Mg2CdZnO4 (11-20) (P3m1, no. 156), 8.4 Å thick layer
functional: HSE06
ionization potential (IP): 6.67 eV

chalcopyrite cadmium tin diarsenide, Ga_Sn, 1 out of 8
functional: r2SCAN
theoretical highest occupied to lowest unoccupied eigenvalue gap: 0.000 eV

Al4AsP3 (P-43m, no. 215)
functional: revPBE+D3(BJ)
remark: doubtful
average high-frequency dielectric constant: 8.236
mean long-wavelength refractive index: 2.870

TaNb4N5 (Amm2, no. 38), Zr_Nb (site 1 of 4), 25% Zr-doped
functional: r2SCAN
average DOS within approximately ±0.4 eV of the Fermi level: 0.276 states/eV per atom

TiFeCl6 (R3, no. 146), isolated sheet, 1 monolayer
functional: rev-vdW-DF2
magnetization M: 0.50 μ_B/atom

ε-TiH2 (I4/mmm), (101) surface, 10.2 Å film
functional: LDA (VWN)
remark: doubtful: it includes the strain energy of another functional's geometry
surface energy γ: 1.76 J/m^2

rhombohedral perovskite lanthanum gallium oxide
functional: r²SCAN+rVV10
mean atomic volume: 11.7 Å³ per atom
observed: volume = 11.91 Å³/atom (diffraction)

CoPdSi2 (001) (P21, no. 4), 4.7 Å thick layer
functional: MACE-MPA-0 (machine-learned potential)
surface energy γ: 1.08 J/m^2

FeMoAs2 (Pmn21, no. 31)
functional: PBE
formation energy from the elements: -0.17 eV atom⁻¹

MnFe3 (Cmmm)
functional: MEAM (force field)
mean atomic volume: 11.9 Å³ per atom

LuLaB8 (Pmc21)
functional: SCAN
average DOS within approximately ±0.4 eV of the Fermi level: 0.113 states/eV per atom

scandium sesquioxide (R-3c, no. 167)
functional: PBE
remark: doubtful: it includes the strain energy of another functional's geometry
formation energy from the elements: -3.52 eV atom⁻¹
observed: Sc2O3 (Ia-3): formation enthalpy = -1910.6 kJ/mol

SnSSe (Cm, no. 8), isolated sheet, 2 ML
functional: PBE+D3(BJ)
cleavage energy Ecl: 0.35 J/m^2

BiSbTe3 (R3m, no. 160), isolated sheet, 3 ML
functional: r²SCAN+rVV10
remark: doubtful
ionization potential (IP): 4.89 eV

Nb2MoN3 (100) (Cmcm, no. 63), 13.1 Å thick layer
functional: LDA
average nearest-neighbor distance: 2.114 Å
film thickness measured between the outermost atomic centers: 11.52 Å
shortest interatomic distance: 2.027 Å

dipotassium hexachlorotungstate (Fm-3m, no. 225)
functional: PET-MAD-S 1.6 (machine-learned potential)
maximum zone-centre vibrational frequency of the computational cell: 355.1 1/cm